First-principles data

monoclinic Ge5Si11 (space group Pm, no. 6) (+2% (010) biaxial strain) was studied in r2SCAN, where its calculated band gap Eg equals 0.29 eV.

orthorhombic TiPtSi (space group Pnma, no. 62) (-1% (010) biaxial strain) was studied in RPBE, where its calculated band gap Eg equals 0.00 eV.

Within WC, tetragonal Pb4SnSe5 (space group I4/mmm, no. 139) is found to have a calculated band gap Eg of 0.16 eV.

Within HSE06@PBE, Ba2PbO4 (space group Pbam) is found to have a calculated band gap Eg of 2.54 eV. When Ba2PbO4 (I4/mmm) is measured, the optical gap is 1.45 eV (from a Tauc plot, at an unstated temperature, by diffuse reflectance, on a powder).